Calculated properties

Within PBE, Br₄CuFe in Cmmm, no. 65 is found to have a V/N of 26.5 Å³ per atom.
BiNb in I4₁md, no. 109 (-0.8% biaxial strain in the (001) plane) was studied in PW91, where its E(ε) − E(0) equals 1.804 meV per atom and its average in-plane normal stress (+ tensile, − compressive) equals -1.372 GPa.
TaNbP2 in Imm2 (+4.5% uniaxial strain along [010], other dimensions held) was studied in MACE-MPA-0+D3(BJ) (machine-learned potential), where its E(ε) − E(0) equals 36.33 meV per atom and its uniaxial stress (tension positive) equals 15.79 GPa.
GeSi7 in Cm (at 2 GPa) was studied in PET-MAD-S 1.6 (machine-learned potential), where its V/N equals 20.0 Å³ per atom.
Within CHGNet 0.3.0 (machine-learned potential), K2NiF4-type O₄SnSr₂ in I4/mmm, no. 139 (-1% biaxial strain in the (001) plane) is found to have an E(ε) − E(0) of 1.785 meV per atom and an average in-plane normal stress (+ tensile, − compressive) of -1.967 GPa.
N₂SiZn in P2₁/c, no. 14 (-0.5% biaxial strain in the (001) plane) was studied in PBE+U (remark: doubtful), where its direction-averaged hole mass mh (harmonic mean) equals 1.152 m_e.
Within PBEsol, LuHgSn in F-43m (on the lattice of LuAuSn) is found to have an average distance from each atom to its closest neighbor of 2.840 Å and an average of the 8 shortest interatomic distances from the Hg site of 2.840 Å.
Within PBE, HV₂ in I4₁/amd, no. 141 (+1% biaxial strain in the (100) plane) is found to have a DOS within ~0.4 eV of EF of 0.729 states/eV per atom, an E(ε) − E(0) of 1.797 meV per atom and an average in-plane normal stress (+ tensile, − compressive) of 3.295 GPa.
Br₂N₂Sr₂Ti in I4/mmm, no. 139 was studied in PBE, where its V/N equals 21.3 Å³ per atom.
Within MACE-MPA-0 (machine-learned potential), Ag₂CoCu₂ in R3m, no. 160 is found to have an incompressibility of 117 GPa.
Within PET-OMat-S (machine-learned potential), C15 Pd₂Sr is found to have an incompressibility of 78 GPa.
Within PBEsol+SOC, CaCdZn2O4 in Amm2 (-1.5% biaxial strain in the (010) plane) is found to have a direction-averaged hole mass mh (harmonic mean) of 0.606 m_e.
Within r2SCAN, Au₃PtTh₂ in P6̄m2, no. 187 is found to have a theoretical density of 15.36 g/cm3, an average distance from each atom to its closest neighbor of 2.885 Å, an a-axis length of 4.719 Å, a length of lattice vector c of 7.006 Å and an average of the 3 shortest interatomic distances from the Pt site of 2.725 Å.
AlCu₃In₂O₆ in C2/m, no. 12 (+2% uniaxial strain along [100]) was studied in CHGNet 0.3.0 (machine-learned potential), where its V/N equals 12.9 Å³ per atom.
Within r2SCAN, Pb₄SeTe₃ in P4/mmm, no. 123 is found to have a theoretical density of 7.973 g/cm3, an average distance from each atom to its closest neighbor of 3.180 Å, an a-axis length of 4.562 Å, a length of lattice vector c of 12.91 Å and an average of the 6 shortest interatomic distances from the Pb site of 3.227 Å.
CsCl-type IRb in Pm3̄m, no. 221 (-1% biaxial strain in the (001) plane) was studied in PBEsol (remark: without LO-TO splitting), where its highest-frequency Γ mode without LO–TO splitting equals 66 cm^-1. As measured, IRb (Fm-3m) has a highest zone-centre phonon of 76 cm⁻¹ (film, far-infrared transmission).